First-principles data

With DFT (PBEsol), we obtain for a two-dimensional crystal of CoCrS2Br2 (uniaxial ε = -2% along the shortest lattice translation) a unit-cell parameter a of 3.340 Å, a unit cell dimension b of 9.023 Å, a ⟨dNN⟩ of 2.306 Å, a vertical distance between the top and bottom atoms of 5.804 Å, a shortest S nearest-neighbour distance of 2.199 Å and a longest S–X distance (X = first-shell neighbor) of 2.396 Å. With hybrid DFT (HSE06), we obtain for BaSiF6 (space group Fm-3m) a unit-cell parameter a of 8.569 Å, a crystal density of 2.950 g/cm3 and a ⟨dNN⟩ of 1.804 Å. In the lab, BaSiF6 (rhombohedral, R-3m) shows a density of 4.29 g/cm³. Calculations on Pd2AuTe6 (space group P-31m) ((0001) plane strained biaxially by +2.4%) with DFT (r2SCAN) yield a unit-cell parameter a of 7.302 Å, a lattice parameter c of 5.044 Å, a crystal density of 8.380 g/cm3, a ⟨dNN⟩ of 2.764 Å, a shortest Au nearest-neighbour distance of 2.869 Å and a longest Au–X distance (X = first-shell neighbor) of 2.869 Å. Calculations on CuRuBr6 (space group C2/m) with r2SCAN+rVV10 yield a unit-cell parameter a of 6.556 Å, a unit cell dimension b of 10.75 Å, a lattice parameter c of 6.579 Å, a crystal density of 5.040 g/cm3, a ⟨dNN⟩ of 2.424 Å and a cell angle beta (conventional cell) of 113.7 deg. With DFT (r2SCAN), we obtain for BaAl2ZrO6 (space group P4/mmm) a unit-cell parameter a of 3.744 Å, a lattice parameter c of 7.462 Å, a crystal density of 6.008 g/cm3, a ⟨dNN⟩ of 1.998 Å, a shortest Zr nearest-neighbour distance of 2.454 Å and a longest Zr–X distance (X = first-shell neighbor) of 2.648 Å. Calculations on Fe4PtPd2Ni3 (space group P4mm) with DFT (PBEsol) yield a unit-cell parameter a of 2.602 Å, a lattice parameter c of 18.02 Å, a crystal density of 10.99 g/cm3 and a ⟨dNN⟩ of 2.516 Å. With DFT (r2SCAN), we obtain for Mo2Co3Al (space group Cmmm) a unit-cell parameter a of 4.198 Å, a unit cell dimension b of 13.01 Å, a lattice parameter c of 2.701 Å, a crystal density of 8.905 g/cm3, a ⟨dNN⟩ of 2.426 Å and a shortest Al nearest-neighbour distance of 2.329 Å. Calculations on ordered Sr0.5Ca0.5MgZnGe2 (space group C222) (-1% [001] uniaxial strain) with DFT (r2SCAN) yield a unit-cell parameter a of 6.188 Å, a unit cell dimension b of 11.13 Å, a lattice parameter c of 6.100 Å, a crystal density of 4.725 g/cm3, a ⟨dNN⟩ of 2.733 Å and a shortest Ca nearest-neighbour distance of 3.304 Å. Calculations on Mn2Co5Pt (space group P4mm) (+1% biaxial strain in the (110) plane) with DFT (PBEsol) yield a unit-cell parameter a of 2.730 Å, a lattice parameter c of 12.63 Å, a crystal density of 10.58 g/cm3, a ⟨dNN⟩ of 2.438 Å, a shortest Mn nearest-neighbour distance of 2.423 Å and a longest Mn–X distance (X = first-shell neighbor) of 3.032 Å. Calculations on ScRh2NiB (space group P4/mmm) with DFT (PBEsol) yield a unit-cell parameter a of 4.077 Å, a lattice parameter c of 3.850 Å, a crystal density of 8.308 g/cm3 and a ⟨dNN⟩ of 2.146 Å. With DFT (r2SCAN), we obtain for TaCo (space group Pnma) a unit-cell parameter a of 5.614 Å, a unit cell dimension b of 3.992 Å, a lattice parameter c of 5.024 Å, a crystal density of 14.15 g/cm3 and a ⟨dNN⟩ of 2.512 Å. Calculations on Nb8Mo6FeNi (space group Fmmm) with DFT (r2SCAN) yield a unit-cell parameter a of 6.418 Å, a unit cell dimension b of 8.984 Å, a lattice parameter c of 17.90 Å, a crystal density of 9.226 g/cm3, a ⟨dNN⟩ of 2.713 Å and a shortest Ni nearest-neighbour distance of 2.721 Å. With r2SCAN+rVV10, we obtain for NbCl4 (space group C2/m) a unit-cell parameter a of 11.67 Å, a unit cell dimension b of 6.792 Å, a lattice parameter c of 8.142 Å, a crystal density of 3.243 g/cm3, a ⟨dNN⟩ of 2.375 Å and a cell angle beta (conventional cell) of 131.9 deg. Experimentally, NbCl4 (C2/m) has b = 6.838 Å (powder X-ray diffraction, on the paper's own axes) and a density of 3.2 g/cm³ (monoclinic, 298 K). Calculations on Sr2ZrO2S2 (space group I4/mmm) with hybrid DFT (HSE06) yield a unit-cell parameter a of 4.186 Å, a lattice parameter c of 15.42 Å, a crystal density of 4.457 g/cm3 and a ⟨dNN⟩ of 2.476 Å. With DFT (r2SCAN), we obtain for V3Cr4 (space group R-3) (under 7.5 GPa) a unit-cell parameter a of 10.68 Å, a lattice parameter c of 4.949 Å, a crystal density of 7.352 g/cm3, a ⟨dNN⟩ of 2.457 Å, a shortest Cr nearest-neighbour distance of 2.452 Å and a longest Cr–X distance (X = first-shell neighbor) of 2.497 Å. With DFT (PBEsol), we obtain for TlCrF6 (space group R-3) ((0001) plane strained biaxially by -0.75%) a unit-cell parameter a of 5.076 Å, a lattice parameter c of 14.31 Å, a crystal density of 5.779 g/cm3, a ⟨dNN⟩ of 1.932 Å, a shortest F nearest-neighbour distance of 1.894 Å and a longest F–X distance (X = first-shell neighbor) of 1.894 Å. With DFT (PBEsol), we obtain for Sc4SeTe2 (space group R-3m) a unit-cell parameter a of 3.822 Å, a lattice parameter c of 39.01 Å, a crystal density of 5.187 g/cm3, a ⟨dNN⟩ of 2.810 Å, a shortest Se nearest-neighbour distance of 2.679 Å and a longest Se–X distance (X = first-shell neighbor) of 2.679 Å. Calculations on CaAu2GeS2Se2 (space group C2) ((100) plane strained biaxially by -2.4%) with HSE06+D3 yield a unit-cell parameter a of 10.99 Å, a unit cell dimension b of 6.914 Å, a lattice parameter c of 6.288 Å, a crystal density of 6.117 g/cm3, a ⟨dNN⟩ of 2.366 Å and a shortest Au nearest-neighbour distance of 2.308 Å. With DFT (r2SCAN), we obtain for Rb2Cu2TiS4 (space group P4_2/mcm) ((001) plane strained biaxially by -0.5%) a unit-cell parameter a of 5.565 Å, a lattice parameter c of 13.34 Å, a crystal density of 3.812 g/cm3, a ⟨dNN⟩ of 2.555 Å, a shortest Ti nearest-neighbour distance of 2.274 Å and a longest Ti–X distance (X = first-shell neighbor) of 2.274 Å. As measured, unstrained Rb2Cu2TiS4 (P42/mcm) has a = 5.605, c = 13.154 Å (153 K, X-ray diffraction). With r2SCAN+D3(BJ), we obtain for C6H11NO2 (space group Pna2_1) a unit-cell parameter a of 10.74 Å, a unit cell dimension b of 6.073 Å, a lattice parameter c of 9.382 Å, a crystal density of 1.402 g/cm3, a ⟨dNN⟩ of 1.110 Å and a shortest O nearest-neighbour distance of 1.258 Å. With DFT (r2SCAN), we obtain for ordered Hg0.8Zn0.2Se0.2Te0.8 (space group R3m) (-0.5% [0001] uniaxial strain) a unit-cell parameter a of 4.539 Å, a lattice parameter c of 55.28 Å, a crystal density of 7.358 g/cm3, a ⟨dNN⟩ of 2.735 Å, a shortest Hg nearest-neighbour distance of 2.668 Å and a longest Hg–X distance (X = first-shell neighbor) of 2.839 Å. With DFT (r2SCAN), we obtain for ordered HgSe0.8Te0.2 (space group R3m) a unit-cell parameter a of 4.436 Å, a lattice parameter c of 54.30 Å, a crystal density of 7.788 g/cm3, a ⟨dNN⟩ of 2.693 Å, a shortest Te nearest-neighbour distance of 2.795 Å and a longest Te–X distance (X = first-shell neighbor) of 2.840 Å. Calculations on ordered PtSi0.25Ge0.75 (space group Pm) ((100) plane strained biaxially by +2%) with DFT (r2SCAN) yield a unit-cell parameter a of 5.634 Å, a unit cell dimension b of 3.745 Å, a lattice parameter c of 6.223 Å, a crystal density of 12.98 g/cm3, a ⟨dNN⟩ of 2.462 Å and a shortest Pt nearest-neighbour distance of 2.388 Å. Calculations on Mg5Zr3 (space group I4/mmm) ((001) plane strained biaxially by -4.5%) with DFT (r2SCAN) yield a unit-cell parameter a of 4.148 Å, a lattice parameter c of 19.68 Å, a crystal density of 3.877 g/cm3, a ⟨dNN⟩ of 2.942 Å, a shortest Zr nearest-neighbour distance of 2.933 Å and a longest Zr–X distance (X = first-shell neighbor) of 3.448 Å. Calculations on TaW4MoN6 (space group P-6m2) with DFT (r2SCAN) yield a unit-cell parameter a of 2.878 Å, a lattice parameter c of 17.30 Å, a crystal density of 14.68 g/cm3, a ⟨dNN⟩ of 2.182 Å, a shortest Ta nearest-neighbour distance of 2.215 Å and a longest Ta–X distance (X = first-shell neighbor) of 2.215 Å. Calculations on Ti5Al2C3 MAX phase with DFT (r2SCAN) yield a unit-cell parameter a of 3.064 Å, a lattice parameter c of 48.52 Å, a crystal density of 4.160 g/cm3, a ⟨dNN⟩ of 2.256 Å, a shortest Ti nearest-neighbour distance of 2.070 Å and a longest Ti–X distance (X = first-shell neighbor) of 2.192 Å. Experimentally, it has a = 3.064, c = 48.23 Å (powder, X-ray diffraction). Calculations on CoRu (space group R-3m) (at 9 GPa) with DFT (r2SCAN) yield a unit-cell parameter a of 2.560 Å, a lattice parameter c of 12.31 Å, a crystal density of 11.40 g/cm3, a ⟨dNN⟩ of 2.529 Å and a Ru-site bond length averaged over the 12 nearest neighbours of 2.545 Å. With DFT (r2SCAN), we obtain for Ca2NiN2 (space group C2/m) (-0.5% [010] uniaxial strain) a unit-cell parameter a of 10.73 Å, a unit cell dimension b of 4.891 Å, a lattice parameter c of 6.816 Å, a crystal density of 3.691 g/cm3, a ⟨dNN⟩ of 2.043 Å and a shortest Ni nearest-neighbour distance of 1.819 Å. Calculations on L1₂-ordered Pt3Ag (+1.5% [111] uniaxial strain) with DFT (r2SCAN) yield a unit-cell parameter a of 3.980 Å, a crystal density of 18.27 g/cm3, a ⟨dNN⟩ of 2.795 Å, a shortest Ag nearest-neighbour distance of 2.795 Å, a longest Ag–X distance (X = first-shell neighbor) of 2.833 Å and a mean transverse strain ε_trans of -0.481 %. Experimentally, unstrained Pt3Ag (AuCu3 I type (L1_2), Pm-3m) has a = 3.9 Å. With DFT (r2SCAN), we obtain for Mg2Ni2Si3 (space group C2/m) (-2% [100] uniaxial strain) a unit-cell parameter a of 8.997 Å, a unit cell dimension b of 3.776 Å, a lattice parameter c of 6.286 Å, a crystal density of 4.337 g/cm3, a ⟨dNN⟩ of 2.361 Å and a shortest Mg nearest-neighbour distance of 2.518 Å. With DFT (r2SCAN), we obtain for CoIn2 (space group Fddd) (-0.75% [001] uniaxial strain) a unit-cell parameter a of 5.171 Å, a unit cell dimension b of 9.497 Å, a lattice parameter c of 17.56 Å, a crystal density of 8.892 g/cm3, a ⟨dNN⟩ of 2.652 Å and a shortest Co nearest-neighbour distance of 2.644 Å. In the lab, CoIn2 (Fddd) shows a = 5.282, b = 9.402, c = 17.846 Å (diffraction, on the paper's own axes). In the lab, unstrained CoIn2 (CuMg2 type, Fddd) shows a density of 8.68 g/cm³. With DFT (r2SCAN), we obtain for Ba3Mg6Pt3Ag2Au (space group Fmm2) ((010) plane strained biaxially by -1.5%) a unit-cell parameter a of 6.189 Å, a unit cell dimension b of 19.18 Å, a lattice parameter c of 12.11 Å, a crystal density of 7.188 g/cm3, a ⟨dNN⟩ of 2.845 Å and a shortest Au nearest-neighbour distance of 2.790 Å.